formula, space group, case, functional, atomic volume [Å³/atom], experiment
δ-TiCu, P4/mmm, -, PBE, 14.4, volume = 14.08 Å³/atom (diffraction)
trigonal Ga₂AlN₃, No. 156, -, LDA, 10.8, -
rock-salt TiN, Fm-3m, at 1.5 GPa, r2SCAN, 9.4, TiN (Fm-3m) at ambient pressure: volume = 9.51 Å³/atom (diffraction)
cubic zinc telluride, No. 216, +1% biaxial strain parallel to (001), Stillinger-Weber (force field), 28.6, unstrained ZnTe (F-43m): volume = 28.22 Å³/atom (diffraction)
trigonal TaSiC₂, No. 156, -, PBE, 12.5, -
tetragonal Cu₂TlS₂, No. 139, -, PET-OMAD-S (machine-learned potential), 18.3, volume = 19.09 Å³/atom (diffraction)
rhombohedral barium carbonate, No. 160, uniaxial strain ε = +1.5% along [0001], MACE-MPA-0 (machine-learned potential), 16.3, unstrained BaCO3 (Pnma): volume = 15.23 Å³/atom (diffraction)
rhombohedral InAlO₃, No. 160, -1.2% biaxial strain parallel to (0001), PBE, 11.1, -
auricupride (AuCu₃), -, -, PBE, 13.5, volume = 13.08 Å³/atom (diffraction)
trigonal InGaAlN₃, No. 156, -, PBE, 12.9, -
B2AsSb, P-4m2, -, r2SCAN, 15.9, -
hexagonal CaCu₅, No. 191, -, PBEsol, 14.5, -
GaBPSb, P3m1, +3% biaxial strain in the (0001) plane, PBEsol, 20.0, -
fluorite-type cobalt disilicide, No. 225, at p = 20 GPa, MACE-MPA-0 (machine-learned potential), 11.9, CoSi2 (Fm-3m) at ambient pressure: volume = 12.87 Å³/atom (diffraction)
hexagonal nickel trialuminide, No. 187, -, r2SCAN, 14.1, -
cubic ZrPtGe, No. 216, at p = 12 GPa, LDA, 17.6, "ZrPtGe (Pnma) at ambient pressure: volume = 16.91 Å³/atom (295 K, diffraction)"